Computed values

## 2H-GaP
PBE0@PBE results
calculated VBM–CBM gap: 2.69 eV
observed: GaP (P63mc): band gap = 2.19 eV (nanostructure, film, 10 K, photoluminescence excitation)

## Pt (Fm-3m)
LDA results
density of states N(E) averaged over approximately EF ± 0.2 eV: 1.904 states/eV per atom
⟨vF⟩: 4.107 10⁵ m/s

## SnPb2Se2Te (Immm), (100) surface, 4.3 Å film
WC results
remark: doubtful: it includes the strain energy of another functional's geometry
surface energy γ: 0.29 J/m^2

## PbSnO₂Cl₂ (Pc), ultrathin sheet, 2 layers
rev-vdW-DF2 results
average nearest-neighbour interatomic distance: 2.220 Å
thickness d from the bottommost to the topmost atom: 14.30 Å
mean spacing of neighbouring layers: 8.363 Å

## HfTi₂VO₈ (Pm)
GGA-PBEsol results
formation energy per atom: -3.00 eV atom⁻¹

## ordered SnAs₀.₇₅P₀.₂₅ (Pm3̄m)
PBE+D3(BJ) results
density of states N(E) averaged over approximately EF ± 0.4 eV: 0.347 states/eV per atom
enthalpy of mixing ΔH_mix from the Fm3̄m end members SnP and SnAs: 11.12 meV/atom
polycrystalline shear modulus in the Voigt-Reuss-Hill approximation: 40.06 GPa
E_VRH: 101.4 GPa
Γ-point frequency of the computational cell's topmost phonon branch: 177.7 cm⁻¹
νH: 0.266

## ordered TiGe₀.₂₅Si₁.₇₅ (C2)
BLYP results
density of states N(E) averaged over approximately EF ± 0.4 eV: 0.371 states/eV per atom

## Sn₄S₅TeSe₂ (Cm)
GGA-PBE results
remark: doubtful: it includes the strain energy of another functional's geometry
enthalpy of mixing ΔH_mix from the Cm end members Sn₄S₅Se₃ and Sn₄S₅Te₃: 6.023 meV/atom